Calculated properties

| crystal | symmetry | method | volume per atom [Å³ per atom] | experiment |
|---|---|---|---|---|
| monoclinic Nb2Rb3AsSe11 | Cc, no. 9 | optB86b-vdW | 28.9 | volume 29.12 Å³/atom (diffraction) |
| orthorhombic CdEuGeS4 | Ama2, no. 40 | B3LYP | 26.1 | - |
| MgS | F-43m | BEEF-vdW | 23.3 | MgS (Fm-3m): volume 17.61 Å³/atom (diffraction) |
| orthorhombic YNiAl2 intermetallic | Cmcm, no. 63 | PBE0 | 17.6 | - |
| chalcopyrite AlCuSe2 | I-42d, no. 122 | r2SCANh | 21.6 | volume 21.54 Å³/atom (diffraction) |
| Tl2Te | C2/c | r2SCAN+D3 | 33.5 | volume 32.68 Å³/atom (293 K, diffraction) |
| spinel CdCr2O4 | Fd-3m | r2SCAN0 | 11.2 | volume 11.34 Å³/atom (diffraction) |
| FeSi-type OsSi | P2_13, no. 198 | MACE-MPA-0 (a learned potential that was trained on PBE), at its own relaxed structure and not DFT's | 13.4 | volume 13.22 Å³/atom (diffraction) |
| TlAgSe2 | P-31m | r2SCANh | 28.1 | volume 28.01 Å³/atom (diffraction) |
| tetragonal lanthanum cobalt germanide (LaCoGe3) | I4mm, no. 107 | B3LYP | 19.4 | volume 18.67 Å³/atom (diffraction) |
| CrB-type NiB | - | optB86b-vdW | 8.0 | volume 8.02 Å³/atom (diffraction) |
| B2 RuTi | Pm-3m, no. 221 | PET-MAD (a learned potential that was trained on r2SCAN), at its own relaxed structure and not DFT's | 14.5 | volume 14.42 Å³/atom (diffraction) |